Simulation summary

r²SCAN gives A15 AuV₃ (under biaxial strain of -2.4% in the (001) plane) (remark: doubtful: the average over energy may be far from the value at the Fermi level itself, and can even change the other way) a DOS within ~0.2 eV of EF of 1.593 states/eV per atom.

HSE06 predicts that CaFeOS (P2₁, No. 4) (under biaxial strain of +1.2% in the (100) plane) has an atomic volume of 18.1 Å³/atom. Experiment gives unstrained CaFeOS (P63mc) a volume of 17.29 Å³/atom (293 K, diffraction).

r²SCAN predicts that Sr3SiO (Imma) has a computed energy band gap of 0.40 eV. Measurements on Sr3SiO (Pnma) find an optical gap of 0.84 eV (from a Tauc plot for a direct gap, at room temperature, by diffuse reflectance, on a pressed powder).

r²SCAN predicts that Pt₂ScZn (I4/mmm, No. 139) (-0.75% [100] uniaxial strain) (remark: without LO-TO splitting) has a highest Γ-point phonon frequency of 271 cm^-1.